When bulk YTaO4 (phase not stated) is measured, the optical gap is 5.2 eV (luminescence excitation spectrum).
Task: estimate the DFT-PBEsol result for YTaO$_4$ (100) [I$\bar{4}$m2] (8.0 Å film).
Answer: theoretical band gap 3.6 eV

Q: What does PBE0 give for Al6SbP2As3 [Cm]?
A: The theoretical band gap is 2.6 eV.

Task: estimate the optB88-vdW result for Cd$_4$Te$_3$Se [P$\bar{4}$3m].
Answer: theoretical band gap 0.4 eV

Task: estimate the rSCAN result for Zr$_2$CN [P4/mmm].
Answer: theoretical band gap 0.0 eV

Q: What does hybrid DFT (HSE06) give for Ba$_2$SeS$_3$ [P1]?
A: The theoretical band gap is 2.1 eV.

As measured, bulk SiO2 (P42/mnm) has an optical gap of 8.75 eV (single crystal, 290 K, optical absorption threshold).
Task: estimate the DFT-PBEsol result for the (100) face of stishovite (SiO$_2$) [P4$_2$/mnm] (4.2 Å film).
Answer: theoretical band gap 4.7 eV

Q: What does DFT-PBEsol give for RuNi (100) [C2/m] (16.7 Å film)?
A: The theoretical band gap is 0.0 eV.

Task: estimate the DFT (r2SCAN) result for a (001)-oriented film of MoFe$_2$B$_4$ (about 12 Å thick, with Os for the outermost Fe).
Answer: theoretical band gap 0.0 eV

In the lab, bulk Mn3Ge (phase not stated) shows a band gap of 0 eV (a metal, no gap).
Q: What does DFT-PBE give for Mn$_3$Ge (111) [Pm$\bar{3}$m] (6.2 Å film)?
A: The theoretical band gap is 0.0 eV.

Task: estimate the PBE0@PBE result for In$_2$GaP$_2$As (100) [Imm2] (8.2 Å film).
Answer: theoretical band gap 2.5 eV

Task: estimate the DFT-PBEsol result for MgTaNbO$_6$ (100) [P$\bar{4}$2$_1$m] (4.7 Å film).
Answer: theoretical band gap 3.1 eV

Task: estimate the DFT-PBE result for In3Ga2As5 [Cm].
Answer: theoretical band gap 0.0 eV

In experiments on LaSi (Pnma), the band gap is 0 eV (a metal, no gap).
Task: estimate the DFT-PBE result for LaSi [Cmcm].
Answer: theoretical band gap 0.0 eV

When GaN (F-43m) is measured, the band gap is 3.3 eV (zincblende, low temperature).
Task: estimate the PBE0@PBE result for zinc-blende GaN [F$\bar{4}$3m].
Answer: theoretical band gap 3.6 eV

Q: What does DFT-PBE give for BaSrF$_4$ (100) [P4/nmm] (4.2 Å film)?
A: The theoretical band gap is 5.8 eV.

Q: What does DFT-PBE give for Cs$_2$ZrPAs (010) [Immm] (5.3 Å film)?
A: The theoretical band gap is 0.0 eV.

Experiment gives C (P63/mmc) a band gap of 0.0 eV (film, 1 layer, electrical transport in field-effect transistors).
Task: estimate the hybrid DFT (HSE06) result for a nanosheet of graphite (C) [P6$_3$/mmc] (1 layer).
Answer: theoretical band gap 0.0 eV

Q: What does DFT-PBEsol give for Ga$_3$AlAs$_2$Sb$_2$ (11$\bar{2}$0) [P3m1] (10.5 Å film)?
A: The theoretical band gap is 0.8 eV.

Q: What does PBE0 give for CdZnNbVO7 [P1]?
A: The theoretical band gap is 5.1 eV.

Task: estimate the rev-vdW-DF2 result for the (100) surface of Ti2W3 [C2/m] (6.4 Å film).
Answer: theoretical band gap 0.0 eV

Q: What does WC give for a (001)-oriented film of PdAu (about 12 Å thick ({111} on the underlying cubic axes), with Pt for the outermost Pd)?
A: The theoretical band gap is 0.0 eV.

Q: What does MS2 give for Al$_4$Sb$_3$N [P$\bar{4}$3m]?
A: The theoretical band gap is 0.0 eV.

Q: What does DFT-PBE give for LaYTaNbO$_8$ [C2]?
A: The theoretical band gap is 3.6 eV.

Q: What does HSE06@PBE give for the (100) surface of Li2AgAlN2 [Pmn21] (8.0 Å film) (remark: doubtful: the cells may differ in a second way, such as a distortion that only some of them made, so their differences needn't come from the stated change)?
A: The theoretical band gap is 2.1 eV.

Task: estimate the AM05 result for In$_2$GaSb$_3$ [Imm2].
Answer: theoretical band gap 0.0 eV

Task: estimate the hybrid DFT (HSE06) result for MgCdZn$_2$O$_4$ [Amm2].
Answer: theoretical band gap 2.3 eV

Q: What does HSE06@PBE give for a nanosheet of Hf$_2$ZrS$_6$ [R$\bar{3}$] (2 layers)?
A: The theoretical band gap is 2.0 eV.

Task: estimate the hybrid DFT (HSE06) result for Sn$_2$SSe (11$\bar{2}$0) [R$\bar{3}$m] (8.3 Å film).
Answer: theoretical band gap 1.2 eV

As measured, bulk Ga0.5In0.5P (alloy, F-43m) has a band gap of 1.98 eV.
Task: estimate the hybrid DFT (HSE06) result for InGaP$_2$ (11$\bar{2}$0) [P3m1] (8.1 Å film).
Answer: theoretical band gap 2.4 eV

As measured, CoTa3S6 (P6322) has a band gap of 0 eV (metallic, no gap).
Task: estimate the DFT-PBE result for CoTa$_3$S$_6$ [P6$_3$22].
Answer: theoretical band gap 0.0 eV

Q: What does PBE+D3(BJ) give for TiPS$_3$ [R$\bar{3}$]?
A: The theoretical band gap is 0.0 eV.

Q: What does hybrid DFT (HSE06) give for K$_2$ZnCdO$_3$ [P2$_1$]?
A: The theoretical band gap is 2.5 eV.